{"formula": "orthorhombic AgCNS", "case": "-3% biaxial (001) strain at constant perpendicular cell length", "xc": "r2SCAN", "static dielectric constant": 8.3}
{"formula": "FrLaO₂", "sg": "P6₃/mmc", "xc": "r2SCAN+D3(BJ)-ATM", "static dielectric constant": 21.5}
{"formula": "CaMg5Se6", "sg": "C2/m", "xc": "r2SCAN", "static dielectric constant": 17.6}
{"formula": "Br₂ClHK₄", "sg": "P2/m", "case": "+2.25% biaxial (001) strain at constant perpendicular cell length", "xc": "r2SCAN", "static dielectric constant": 7.3}
{"formula": "SrCuAgGeS3Se", "sg": "P1", "xc": "PBEsol", "remark": "doubtful", "static dielectric constant": 16.2}
{"formula": "NiAs-type magnesium telluride", "case": "+1.5% biaxial (0001) strain at constant perpendicular cell length", "xc": "PBEsol", "static dielectric constant": 20.9, "experimental value": "unstrained MgTe (β, wurtzite, P63mc): static permittivity 6.1"}
{"formula": "sodium wolframate", "sg": "I4̄2m", "xc": "r2SCAN", "static dielectric constant": 3.9, "experimental value": "Na2WO4 (Fd-3m): static permittivity 5.6 (powder, microwave dielectric measurement at 13.1 GHz)"}
{"formula": "AgF₂K", "sg": "P6₃/mmc", "case": "under biaxial strain of -3% in the (112̄0) plane", "xc": "r2SCAN", "static dielectric constant": 7.2}
{"formula": "Cs₃O₄Re", "sg": "I4̄2m", "xc": "LDA", "static dielectric constant": 9.3}
{"formula": "BeCd₂Se₄Zn", "sg": "R3m", "xc": "r2SCAN", "static dielectric constant": 10.0}
{"formula": "rubidium azide", "sg": "P4/mmm", "case": "constrained to the KN₃ lattice", "xc": "PBEsol", "static dielectric constant": 5.0}
{"formula": "BeCdSe₂", "sg": "Cm", "xc": "PBEsol", "static dielectric constant": 10.0}
{"formula": "IrRbS₂", "sg": "R3̄m", "xc": "r2SCAN", "static dielectric constant": 9.8}
{"formula": "Br₃K₂Na", "sg": "I4/mmm", "case": "constrained to the NaK₂Cl₃ lattice", "xc": "PBEsol", "static dielectric constant": 5.3}
{"formula": "Cu₃LiTe₄Ti", "sg": "P4̄3m", "xc": "PBEsol", "static dielectric constant": 10.6}
{"formula": "C₆HfSi₅", "sg": "R3", "case": "under biaxial strain of -3% in the (0001) plane", "xc": "r2SCAN", "static dielectric constant": 12.3}